Formula; Symmetry; Case; Method; Remark; Result; measured
YPtAuIn; F-43m; neutral antisite Y on the Pt sublattice (Y_Pt), relative to the pure elements, supercell of 32 atoms; PBEsol; -; defect formation energy 1.61 eV; -
MgTb; Pm-3m; -; r2SCAN; -; "density of states within about 0.2 eV of the Fermi level 3.640 states/eV per atom; mean Fermi velocity 0.863 10⁵ m/s; spin polarisation near the Fermi level -76.35 %; largest spin moment on one atom 5.969 μB"; ordered moment 7.34 μB (for Tb, 4.2 K, neutron diffraction)
ZrRuRhGa; F-43m; -; rVV10; -; density of states within about 0.2 eV of the Fermi level 0.101 states/eV per atom; -
GaAl7P3As5; Pm; Ge at the Al position (Ge_Al) (site 6 of 7), 1 out of 14; PBEsol; -; substitution energy 1.70 eV; -
CaAg2Ga; R-3m; -; PET-OMat-S (machine-learned potential); -; "elastic constant C44 14.77 GPa; Poisson's ratio (Hill average) 0.288; longitudinal speed of sound in a polycrystal 3.233 km/s; transverse speed of sound in a polycrystal 1.763 km/s; elastic Debye temperature 206.9 K"; -
Fe5Pb; P2/m; -; SOGGA; -; net moment 1.88 μB per atom; -
Mn2RuZnN; P4/mmm; -; HISS; -; largest spin moment on one atom 3.518 μB; -
Ba2CN2I2; C2/m; (0 1 0) surface, d_slab = 7.1 Å; r2SCAN; -; electron affinity 1.41 eV; -
LaYInGa; F-43m; -; rMS-RPBEl; doubtful: it includes the strain energy of another functional's geometry; energy of formation -0.57 eV per atom; -
CaBiS2Cl; C2/m; -; PBEsol; -; volume 25.7 Å³ per atom; -
PdAuAgIn; I-4m2; Ni at the Pd position (Ni_Pd), 1 out of 8; r2SCAN; -; "lattice constant a 4.209 Å; lattice constant c 7.797 Å; mean distance from the doped site to its 12 nearest neighbours 2.869 Å; change in volume per atom -0.743 %"; -
MgBeSe2; I-42d; (1 1 0) surface, d_slab = 10.0 Å; HSE06; -; electron affinity 2.88 eV; -